We ran PBE+D3(BJ) on Mo4Se5Te3 (space group Pm, no. 6) ((001) biaxial strain, ε = -1.5%) (remark: doubtful) and found that its mean electronic relative permittivity is 15.86 and its long-wavelength refractive index (mean over directions) is 3.982.
We ran HSE06@PBE on NaLaZr2O6 (space group Pmma) and found that its calculated band gap is 5.6 eV.
When CdTe5 (space group Pmna) (+1% uniaxial strain along [010], other dimensions held) is calculated with PBE+D3(BJ) (remark: doubtful), the energy relative to the unstrained cell is 0.833 meV/atom.
We ran PBE+U on YMn3Fe4O12 (space group Immm, no. 71) and found that its volume is 11 Å³ per atom.
When Cd5Se2Te3 (space group Cm, no. 8) is calculated with GGA-PBE, the calculated smallest direct gap is 0.491 eV.
We ran GGA-PBE on KLiTa2O6 (space group R32, no. 155) and found that its hole mass (harmonic mean over directions) is 2.157 m_e.
We ran r²SCAN on AlNO4 (space group P3_121, no. 152) ([0001]–[1-100] shear strain: +3%) and found that its energy relative to the unstrained cell is 1.357 meV/atom and its shear stress is 1.441 GPa.
When TiPt2CoSi4 (space group Pm, no. 6) (uniaxial [010] strain of -1.5%) is calculated with GGA-PBE, the volume is 15 Å³ per atom.
We ran vdW-DF on LiNbCl6 (space group R-3, no. 148) (uniaxial [0001] strain of -0.8%) and found that its energy relative to the unstrained cell is 0.159 meV/atom and its uniaxial stress, positive in tension is -0.265 GPa.
When Hf2SnSiO8 (space group I-4m2, no. 119) (under biaxial strain of +3% in the (001) plane, other dimensions fixed) is calculated with DFT-LDA, the energy relative to the unstrained cell is 27.73 meV/atom and the mean in-plane stress, positive in tension is 12.21 GPa.
We ran GGA-PBEsol on GaB4N3P2 (space group R3m) and found that its formation energy is -0.4 eV per atom.
When Si3CGe2 (space group P3m1, no. 156) ((0001) biaxial strain, ε = +2%) is calculated with GGA-PBEsol, the volume is 18 Å³ per atom.
We ran PBE+D3(BJ) on KLaSn2O6 (space group P4/mmm, no. 123) (+3% strain along [001], no Poisson relaxation) and found that its mean electron effective mass is 0.18 electron masses.
When ScHfMo2Ga2 (space group Amm2, no. 38) (uniaxial [010] strain of +3%) is calculated with GGA-PBEsol, the energy relative to the unstrained cell is 7.248 meV/atom and the uniaxial stress, positive in tension is 4.636 GPa.
We ran MACE-MPA-0 (machine-learned potential) on Nb5MoN6 (space group P-6m2) (remark: without LO-TO splitting) and found that its highest zone-center phonon frequency is 584 cm⁻¹.
When Ga4N3As (space group P3m1, no. 156) is calculated with GFN1-xTB (tight binding), the volume is 16 Å³ per atom.
When LaMg (space group Pm-3m) (on the lattice of LaZn) is calculated with GGA-PBE, the density of states within about 0.2 eV of the Fermi level is 0.895 states/eV per atom and the mean Fermi velocity is 4.427 10⁵ m/s.
We ran HSE on Al3V3N8 (space group Pm, no. 6) (remark: doubtful: the step to a band edge, which was taken from another method's bands, may not hold here) and found that its calculated band gap is 1.1 eV.
We ran DFT-LDA on 4H-SiC ((0001) biaxial strain, ε = -1.5%) and found that its volume is 10 Å³ per atom. Measurements on unstrained SiC (R3m) find a volume of 10.33 Å³/atom (diffraction).
We ran GGA-PBE on KLiBi2O6 (space group R32) (on the lattice of KLiNb2O6) (remark: doubtful) and found that its hole mass (harmonic mean over directions) is 3.256 m_e.
We ran GGA-PBEsol on TiAlAs (space group Fdd2, no. 43) ((001) biaxial strain, ε = +3.6%) and found that its density of states within about 0.2 eV of the Fermi level is 0.387 states/eV per atom.
When InGaTe2 (space group P-3m1, no. 164) is calculated with PET-OMAD-S+D3(BJ) (machine-learned potential), the formation energy is -0.2 eV per atom.
When LaFe3B4O12 (space group R32) (-0.75% biaxial strain in the (0001) plane) is calculated with rSCAN (remark: not the ground state), the net magnetic moment is 0.8 μB per atom.
We ran PW91 on hexagonal InN ((11-20) biaxial strain, ε = -1%) and found that its energy relative to the unstrained cell is 1.893 meV/atom and its mean in-plane stress, positive in tension is -1.878 GPa.